DFT results

A (100)-oriented surface of KGaPo2 (I4/mcm, tetragonal) (film thickness 8.7 Å) was studied in PBEsol, where its computed minimum direct band gap equals 1.137 eV. Within HSE06, a (11-20)-oriented surface of CsRbY2Se4 (P-6m2, hexagonal) (film thickness 8.4 Å) is found to have a computed minimum direct band gap of 3.083 eV. RbLiO (Pnma, orthorhombic) was studied in HSE06, where its computed minimum direct band gap equals 3.977 eV. Within PBEsol+D3(BJ)+SOC, Te2Se (P63mc) (remark: doubtful: the gap is so narrow that the bands may be crossed or inverted) is found to have a computed minimum direct band gap of 0.260 eV. Within GW (G₀W₀@PBEsol), a (010)-oriented surface of InGaAlP3 (Cc, monoclinic) (film thickness 5.9 Å) is found to have a computed minimum direct band gap of 1.914 eV. Within HSE06+D3, a 2D sheet of TiS2I2 (C2/m, monoclinic) (layer number N = 1) is found to have a computed minimum direct band gap of 1.875 eV. Within HSE06, a (11-20)-oriented surface of Cd2Zn2S3Te (R3m, rhombohedral) (film thickness 10.1 Å) is found to have a computed minimum direct band gap of 2.132 eV. A (110)-oriented surface of Sr2OTe (Cmcm, orthorhombic) (film thickness 4.1 Å) was studied in r²SCAN, where its computed minimum direct band gap equals 2.219 eV. The (100) surface of Na2InGaSe4 (I-4) (13.4 Å film) was studied in PBEsol, where its computed minimum direct band gap equals 1.316 eV. Within HSE06, PbSeO4 (P21/c) is found to have a computed minimum direct band gap of 5.203 eV. In the lab, it shows a band gap of 4.3 eV (powder, diffuse reflectance). Within HSE06, a (101)-oriented surface of PtSe (P4_2/m, tetragonal) (film thickness 9.6 Å) is found to have a computed minimum direct band gap of 1.063 eV. A (100)-oriented surface of RbLiWO4 (I-4, tetragonal) (film thickness 8.6 Å) was studied in HSE06, where its computed minimum direct band gap equals 5.783 eV. Within vdW-DF, a (001)-oriented surface of BaMgO2 (Pnma, orthorhombic) (film thickness 12.0 Å) is found to have a computed minimum direct band gap of 3.204 eV. A (001)-oriented surface of Y2LuScO6 (P2_1/c, monoclinic) (film thickness 8.6 Å) was studied in HSE03, where its computed minimum direct band gap equals 4.062 eV. Within r²SCAN+D3(BJ), a 2D sheet of Sc2BiSbTe6 (Cm, monoclinic) (layer number N = 1) is found to have a computed minimum direct band gap of 1.270 eV. The (100) surface of In2AlN3 (I-4m2) (6.7 Å film) was studied in HSE06, where its computed minimum direct band gap equals 1.598 eV. LiSn3BiTe5 (R3m, rhombohedral) was studied in rev-vdW-DF2, where its computed minimum direct band gap equals 0.391 eV. Within HSEsol, a (11-20)-oriented surface of CdInSbS (R3m, rhombohedral) (film thickness 6.6 Å) is found to have a computed minimum direct band gap of 1.748 eV. A (11-20)-oriented surface of CsLiTiF6 (P312, trigonal) (film thickness 10.6 Å) was studied in r²SCAN, where its computed minimum direct band gap equals 2.721 eV. A (010)-oriented surface of Ag2HgSiS3Te (Cm, monoclinic) (film thickness 7.9 Å) was studied in HSEsol, where its computed minimum direct band gap equals 2.290 eV. Within r²SCAN, a (11-20)-oriented surface of KTlAu2Te2 (P-3m1, trigonal) (film thickness 9.3 Å) is found to have a computed minimum direct band gap of 1.901 eV. Within r²SCAN, a (100)-oriented surface of BaSn2Te3 (C2/c, monoclinic) (film thickness 14.0 Å) is found to have a computed minimum direct band gap of 1.213 eV. Within HSE06@PBE, a (010)-oriented surface of SiGe (Cm, monoclinic) (5.9 Å thick hydrogen-passivated film) is found to have a computed minimum direct band gap of 2.120 eV. Sb2STe2 (R-3m, rhombohedral) was studied in HSE06+D3, where its computed minimum direct band gap equals 0.389 eV and its directional harmonic mean hole mass ⟨1/m_h*⟩⁻¹ equals 0.119 m_e.